Computed values

- zinc-blende AlAs, +4.5% uniaxial strain along [001]: PBE atomic volume 24 A^3/atom; vs measured: unstrained AlAs (F-43m): volume 22.67 Å³/atom (diffraction)
- body-centered cubic Rb, at 6 GPa: PET-OMAD-S (machine-learned potential) atomic volume 43 A^3/atom; vs measured: Rb (Im-3m) at ambient pressure: volume 87.10 Å³/atom (5 K, diffraction)
- hexagonal TaP (No. 194): PBEsol atomic volume 16 A^3/atom
- cubic BAs (No. 216): GFN1-xTB (tight binding) atomic volume 13 A^3/atom; vs measured: volume 13.63 Å³/atom (diffraction)
- B2AsSb (P-4m2): PET-MAD-S 1.6 (machine-learned potential) atomic volume 16 A^3/atom
- zinc-blende ZnSe: PBEsol atomic volume 22 A^3/atom; vs measured: volume 22.76 Å³/atom (diffraction)
- rhombohedral ZnGeN₂ (No. 166), -0.5% biaxial strain in the (0001) plane: MACE-MPA-0 (machine-learned potential) atomic volume 10 A^3/atom; vs measured: unstrained ZnGeN2 (Pna21): volume 11.40 Å³/atom (diffraction)
- CuAu-ordered GaAlAs2 (P-4m2), -0.8% uniaxial strain along [001]: PBEsol atomic volume 23 A^3/atom
- wurtzite InN, +1.2% biaxial strain in the (0001) plane: TPSS atomic volume 16 A^3/atom; vs measured: unstrained InN (P63mc): volume 15.39 Å³/atom (diffraction)
- trigonal HfMoSi (No. 156): r2SCAN atomic volume 18 A^3/atom
- A15 Zr3Sn (Pm-3n): r2SCAN atomic volume 22 A^3/atom; vs measured: volume 22.31 Å³/atom (diffraction)
- orthorhombic GaAlNP (No. 25): PBEsol atomic volume 15 A^3/atom
- Heusler ScPd₂Al: PBEsol atomic volume 16 A^3/atom
- Cu2O (Pn-3m), -0.5% biaxial strain in the (001) plane: SCAN atomic volume 13 A^3/atom; vs measured: unstrained Cu2O (Pn-3m): volume 12.97 Å³/atom (diffraction)
- CrB-type VB: PET-MAD-S 1.6 (machine-learned potential) atomic volume 9 A^3/atom; vs measured: volume 9.16 Å³/atom (295 K, diffraction)
- ZnO (F-43m), at 6 GPa: CHGNet 0.3.0 (machine-learned potential) atomic volume 12 A^3/atom; vs measured: ZnO (P63mc) at ambient pressure: volume 11.90 Å³/atom (298 K, diffraction)
- trigonal CaMg₂Bi₂ (No. 164), at 1 GPa: PET-OMAD-S (machine-learned potential) atomic volume 29 A^3/atom; vs measured: CaMg2Bi2 (P-3m1) at ambient pressure: volume 29.57 Å³/atom (173 K, diffraction)
- NiSi2 (Fm-3m), at 4 GPa: PET-OMAD-S (machine-learned potential) atomic volume 13 A^3/atom; vs measured: NiSi2 (Fm-3m) at ambient pressure: volume 13.17 Å³/atom (diffraction)
- cubic HfPtSi (No. 216): vdW-DF-cx atomic volume 19 A^3/atom; vs measured: HfPtSi (Pnma): volume 15.91 Å³/atom (diffraction)
- rhombohedral MgZnO₂ (No. 166), +0.75% biaxial strain in the (11-20) plane: PET-OMAD-S (machine-learned potential) atomic volume 10 A^3/atom
- gray antimony (Sb): PBEsol atomic volume 30 A^3/atom; vs measured: volume 30.20 Å³/atom (diffraction)
- tetragonal CdZnSe₂ (No. 115), -3% uniaxial strain along [001]: PET-OMAD-S (machine-learned potential) atomic volume 25 A^3/atom
- NbVC (P3m1): PET-OMAD-S (machine-learned potential) atomic volume 12 A^3/atom
- orthorhombic SnPb₃O₈ (No. 71): PET-OMAD-S (machine-learned potential) atomic volume 14 A^3/atom
- L12 ScIn₃: PBEsol atomic volume 22 A^3/atom; vs measured: volume 22.18 Å³/atom (diffraction)
- cubic Rb₂AgBiCl₆ (No. 225): PBEsol atomic volume 30 A^3/atom
- antifluorite Na2S (Fm-3m), at 1.5 GPa: PBE+D3(BJ) atomic volume 21 A^3/atom; vs measured: Na2S (Fm-3m) at ambient pressure: volume 23.39 Å³/atom (diffraction)
- trigonal TiHfCN (No. 156): PBEsol atomic volume 11 A^3/atom
- cubic WIrGe₂ (No. 225): r2SCAN atomic volume 15 A^3/atom
- B11 ZrAg: AM05 atomic volume 19 A^3/atom; vs measured: volume 19.85 Å³/atom (diffraction)
- ScPt2Sn (Fm-3m): PBEsol atomic volume 17 A^3/atom; vs measured: volume 17.28 Å³/atom (diffraction)
- RuAgCu2 (I-4m2): PBEsol atomic volume 13 A^3/atom